rhombohedral ordered Sc0.6Al0.4N (space group #166), uniaxially strained by +0.75% along [11-20] by PET-OMat-S (machine-learned potential) -> average volume per atom 10.3 Å³ per atom
WMoS4 (space group C2/m), at 6 GPa by r²SCAN+rVV10 -> calculated lowest direct bandgap 1.596 eV [experiment: WMoS4 (alloy, P63/mmc) at ambient pressure: smallest direct gap 1.85 eV (photoluminescence)]
hexagonal SnMoS4 (space group #187) by HSE06 -> calculated energy band gap 0.46 eV
trigonal ordered In0.75Al0.25N (space group #156) by LDA (remark: doubtful: the gap is so narrow that the bands may be inverted) -> effective mass of electrons 0.05 m_0
cubic SrAl2 (space group #227), in the unit cell of SrPd2 by PBE -> average nearest-neighbor distance ⟨d_NN⟩ 2.967 Å, average of the 6 shortest interatomic distances from the Al site 2.805 Å
tetragonal AgAu2N (space group #123), under biaxial strain of -0.5% in the (001) plane by PET-OMat-S (machine-learned potential) -> energy difference ΔE with respect to the unstrained lattice 0.714 meV/atom, ⟨σ_∥⟩ (tension positive) -1.137 GPa
spinel magnesium gallium oxide (space group #227) by PBE -> ΔH_f -2.11 eV per atom
monoclinic Ca2FeMoO6 (space group #14) by PBE+U -> lattice constant a 5.479 Å, unit cell dimension b 5.715 Å, length of lattice vector c 9.405 Å, lattice angle β of the conventional cell 124.9 degrees [experiment: b = 5.522 Å (295 K, powder diffraction, on the paper's own axes)]
hexagonal La2O3 (space group P-3m1) by HSE06 -> calculated energy band gap 5.40 eV [experiment: band gap 5.7 eV]
tetragonal ZnGaAlSe4 (space group #82) by PBEsol -> ΔH_f -0.70 eV per atom
tetragonal ordered ZnS0.5Se0.5 (space group #115), (110) plane strained biaxially by +2.4%, remaining dimensions unchanged by HSE06 -> calculated energy band gap 2.39 eV
rutile GeO2 (space group P42/mnm), at 4.5 GPa by HSE03 -> calculated lowest direct bandgap 3.007 eV [experiment: GeO2 (rutile, P42/mnm) at ambient pressure: band gap 4.68 eV (10 K, optical absorption)]
orthorhombic ordered In0.5Ga0.5Se0.25Te0.75 (space group #42) by PET-OMAD-S+D3(BJ) (machine-learned potential) -> ΔH_f -0.29 eV per atom
monoclinic PbSi5N8 (space group #6) by PET-MAD-S 1.6 (machine-learned potential) -> average volume per atom 11.4 Å³ per atom
rhombohedral CsO3Cl (space group #160), under biaxial strain of -0.75% in the (11-20) plane by PBE -> lattice constant a 6.455 Å, length of lattice vector c 8.817 Å, D_calc 3.366 g/cm^3, average nearest-neighbor distance ⟨d_NN⟩ 1.863 Å, shortest Cl nearest-neighbour distance 1.510 Å, first-shell Cl bond distance (max.) 1.510 Å [experiment: unstrained CsO3Cl (R3m): a = 6.424, c = 8.254 Å, density 3.568 g/cm³]
rhombohedral LaYSc2O6 (space group #146) by RPBE -> average volume per atom 15.2 Å³ per atom
rhombohedral Al2PBi (space group #166), (0001) plane strained biaxially by +2.4%, remaining dimensions unchanged by PBE -> calculated energy band gap 0.00 eV
K2PtC2 (space group P-3m1), -1% biaxial strain in the (0001) plane by PBE (remark: doubtful) -> hole eff. mass (directional harmonic avg.) 0.510 m_0
MnP-type nickel monosilicide (space group #62), uniaxially strained by +2.4% along [001] by LDA -> average volume per atom 11.7 Å³ per atom [experiment: unstrained NiSi (Pnma): volume 12.10 Å³/atom (diffraction)]
omega-zirconium (space group #191) by rSCAN -> calculated energy band gap 0.00 eV [experiment: band gap 0 eV (ω, a metal, no gap)]
monoclinic RuNiGe2 (space group #4) by r2SCAN -> ΔH_f -0.23 eV per atom
tetragonal ordered Cd0.5Zn0.5Se (space group #115) by PBEsol -> ΔE (vs. Pmc21 phase) 1.39 meV/atom
Mg2ZnCl6 (space group C2/m), +1% biaxial strain in the (100) plane by PBE+D3(BJ) -> lattice constant a 6.202 Å, unit cell dimension b 10.88 Å, length of lattice vector c 6.265 Å, D_calc 2.728 g/cm^3, average nearest-neighbor distance ⟨d_NN⟩ 2.482 Å, shortest Mg nearest-neighbour distance 2.493 Å
Mg2Cd2S3Se (space group Cmmm), +2% biaxial strain in the (010) plane by PBE (remark: without LO-TO splitting) -> highest-frequency Γ mode without LO–TO splitting 274 cm⁻¹
rhombohedral Ag2TiWO6 (space group #146), at 6 gigapascals by PBEsol -> lattice constant a 5.143 Å, length of lattice vector c 15.76 Å, D_calc 7.499 g/cm^3, average nearest-neighbor distance ⟨d_NN⟩ 1.943 Å, average of the 6 shortest interatomic distances from the Ag site 2.384 Å
cubic ordered KTa0.5Nb0.5O3 (space group #225) by PBE -> average volume per atom 13.0 Å³ per atom
Ni3Cu3Sn2 (space group Pm), +1% uniaxial strain along [100] by PBEsol -> average volume per atom 13.1 Å³ per atom
trigonal palladium ditelluride (PdTe2) (space group #164), at 6 gigapascals by r2SCAN -> density of states N(E) averaged over approximately E_F ± 0.2 eV 0.439 states/eV per atom, average v_F 7.346 10⁵ m/s, temperature of fusion (T_fus) 1156 K [experiment: PdTe2 (P-3m1) at ambient pressure: melting point 1025 K]
B2 TaRu by RPBE -> density of states N(E) averaged over approximately E_F ± 0.2 eV 1.582 states/eV per atom, average v_F 3.282 10⁵ m/s
tetragonal KCuVN2 (space group #115), (001) plane strained biaxially by -1.5%, remaining dimensions unchanged by PBEsol (remark: doubtful) -> magnetic moment 0.13 Bohr magnetons per atom
tetragonal ordered Ba0.5Sr0.5ZrO3 (space group #123) by r2SCAN -> average volume per atom 14.6 Å³ per atom
orthorhombic hafnium orthosilicate (HfSiO4) (space group #69) by PBE -> calculated energy band gap 4.26 eV [experiment: HfSiO4 (amorphous): band gap 6.0 eV]